DFT results

1. BaCaBiBr (barium calcium bismuth bromide) (R-3m): rev-vdW-DF2 volume 40.6 Å³ per atom
2. SrAuSF (P4/nmm): optB88-vdW volume 18.9 Å³ per atom
3. TiS3 (titanium sulfide) (P2_1/m): HSE06+D3 volume 18.4 Å³ per atom; vs expt.: volume 18.12 Å³/atom (293 K, diffraction)
4. ordered Sn0.5Ge0.5S0.25Se0.75 (R3m), -0.75% uniaxial strain along [11-20]: MACE-MPA-0 (machine-learned potential) volume 25.2 Å³ per atom
5. Ca2SF2 (P-3m1): SevenNet-0 (machine-learned potential) volume 17.8 Å³ per atom
6. Ba3Te (C2/m): PET-OMAD-S (machine-learned potential) volume 55.5 Å³ per atom
7. ordered CuZn2Ge0.5Si0.5 (P-6m2): r2SCAN+D3(BJ) volume 14.3 Å³ per atom
8. ordered Pt5Si0.5Ge0.5 (P-1): HSE12s (remark: doubtful: the cells may differ in a second way, such as a distortion that only some of them made, so their differences needn't come from the stated change) volume 15.2 Å³ per atom
9. BeZn5SSe5 (Pm), at 0.5 GPa: DFT-PBEsol volume 20.7 Å³ per atom
10. AlSiP (P3m1), -3% biaxial strain in the (0001) plane: rSCAN volume 19.5 Å³ per atom
11. hcp Zn (P63/mmc), started as hcp: r2SCAN+D3(BJ) volume 14.0 Å³ per atom; vs expt.: volume 15.21 Å³/atom (diffraction)
12. Sc-Pt-Ga compound ScPtGa (P-6m2): HSEsol+SOC volume 16.6 Å³ per atom
13. BeZn2STe2 (P6_3mc): DFT-HSE06 volume 23.7 Å³ per atom
14. GdNi4In (F-43m): SCAN+rVV10 volume 14.0 Å³ per atom
15. BaPtSi3 (barium platinum silicide) (I4mm): DFT-r2SCAN volume 19.7 Å³ per atom
16. Cd2MnS3 (cadmium manganese sulfide) (P6_3mc), +1% biaxial strain in the (11-20) plane: PET-OMat-S (machine-learned potential) (remark: not the ground state) volume 25.0 Å³ per atom